DFT (LDA) run on 2H-cadmium diiodide, ultrathin sheet, 3 layers finished: ionization energy = 6.32 eV
DFT-r2SCAN run on O3-potassium chromium disulfide, (11-20) face, 5.4 Å film (remark: doubtful: the run may have ended in a false, metastable or unconverged electronic or spin state) finished: electron affinity = 3.22 eV
RPBE run on ordered Ta0.5Nb0.5C in P3m1 finished: density of states within about 0.4 eV of the Fermi level = 0.740 states/eV per atom
DFT-HSE06 run on Ba2ZrSnO6 in Fm-3m finished: calculated band gap = 6.16 eV; vs experiment: BaZr0.5Sn0.5O3 (alloy, Pm-3m): band gap = 4.2 eV (UV-vis diffuse reflectance at room temperature)
mBJ run on CdHgTe2 in R3m, Sb substituting for Te (next to 3 Cd and 1 Hg), 1 in 14 (remark: doubtful) finished: net spin moment of the cell = 0.246 μB, largest spin moment on one atom = 0.045 μB
PW91 run on layered hexagonal AlN in P63/mmc, neutral N vacancy, 32-atom cell (remark: doubtful: the moment doesn't fit the electron count, so bands are partly filled on this k-mesh) finished: net spin moment of the cell = 0.625 μB, largest spin moment on one atom = 0.134 μB
DFT (LDA) run on Ba2MnMoO6 in Fm-3m, N_O, 16.7% N finished: net spin moment of the cell = 3.944 μB, largest spin moment on one atom = 3.582 μB
r²SCAN+D3(BJ)-ATM run on fergusonite yttrium orthoniobate in C2/c finished: formation energy = -3.49 eV/atom
HSE06@PBE run on W3MoS8 in P-6m2, neutral S vacancy (site 1 of 4), 48-atom cell finished: calculated widest gap near the Fermi level = 0.919 eV, calculated gap between filled and empty levels = 0.919 eV; vs experiment: Mo0.25W0.75S2 (alloy, P63/mmc): optical gap = 1.9 eV (1 layer, reflectance contrast at room temperature)
DFT-r2SCAN run on Mo4S5Te3 in Pm finished: hole mass (harmonic mean over directions) = 0.836 m_e
MACE-MPA-0 (machine-learned potential) run on Zr6CN5 in C2/m finished: formation energy = -1.63 eV/atom
PET-OMat-S (machine-learned potential) run on As5Ga2In4Sb in P3m1 finished: formation energy = -0.22 eV/atom
DFT-PBEsol run on ordered GaP0.5As0.5 in Pmn2_1, (100) face, 7.9 Å film finished: surface energy = 0.76 J/m2
DFT-PBE run on GeNi2PtTi2 in Pmn2_1 finished: density of states within about 0.4 eV of the Fermi level = 0.812 states/eV per atom
WC run on CoNiSi4 in P4/mmm finished: density of states within about 0.2 eV of the Fermi level = 0.185 states/eV per atom
PBE+D3(BJ) run on W3MoS6Se2 in Cm, sheet, 2 layers (remark: doubtful) finished: ionization energy = 4.79 eV
PBE+D3 run on CrB-type SrSi in Cmcm, (100) surface, 4.8 Å film finished: work function = 2.78 eV
rigid-ion Morse (force field) run on scandium sesquioxide (Sc2O3) in C2/m finished: volume = 12.2 Å³/atom; vs experiment: Sc2O3 (Ia-3): volume = 11.92 Å³/atom (diffraction)
PBE+D4 run on ordered InTe0.5Se0.5 in R3m finished: lowest optical phonon at the zone centre (negative if imaginary) = 35.26 cm⁻¹
DFT-PBE run on gamma-molybdenum monocarbide in P-6m2, C_i (q = 0), 36-atom cell finished: largest shift of a host atom = 0.064 Å
DFT-PBEsol run on Pt3Pd2 in C2/m, (001) surface, 4.4 Å film finished: density of states within about 0.2 eV of the Fermi level = 1.969 states/eV per atom
DFT (LDA) run on CdI2-type hafnium(IV) sulfide finished: calculated smallest direct gap = 1.679 eV
optB88-vdW run on rock-salt barium monotelluride in Fm-3m finished: volume = 43.4 Å³/atom; vs experiment: volume = 42.62 Å³/atom (diffraction)
DFT-r2SCAN run on ordered Ga0.2Al0.8As in I-4, (100) face, 13.5 Å film finished: electron affinity = 4.38 eV
PET-OMat-S (machine-learned potential) run on AsLiMn in P4/nmm (remark: not the ground state) finished: volume = 15.7 Å³/atom
rev-vdW-DF2 run on FeCoTe2 in P-4m2 finished: lattice constant a = 3.785 Å, lattice constant c = 5.956 Å, density = 7.201 g/cm³, mean distance to the nearest neighbour = 2.466 Å, mean spacing of the layers = 5.956 Å
PBE0@PBE run on ordered W0.5Mo0.5S2 in C2/m, ultrathin sheet, 1 layer finished: ionization energy = 6.37 eV
DFT-PBE run on C54 titanium disilicide, (100) face, 3.6 Å film finished: work function = 3.92 eV; vs experiment: TiSi2 (Fddd): work function = 3.95 eV
HSE06@PBE run on ordered Cd0.5Zn0.5Te in P3m1 finished: calculated widest gap near the Fermi level = 1.575 eV, calculated gap between filled and empty levels = 1.575 eV
DFT-r2SCAN run on N4Si2Zr in Imma (remark: doubtful: it includes the strain energy of another functional's geometry) finished: formation energy = -1.01 eV/atom
DFT-PBEsol run on AlGa3N6Sc2 in Cm finished: volume = 12.2 Å³/atom
DFT-PBEsol run on ZrTiSi2 in Pmn21, (010) surface, 20.1 Å film finished: work function = 2.66 eV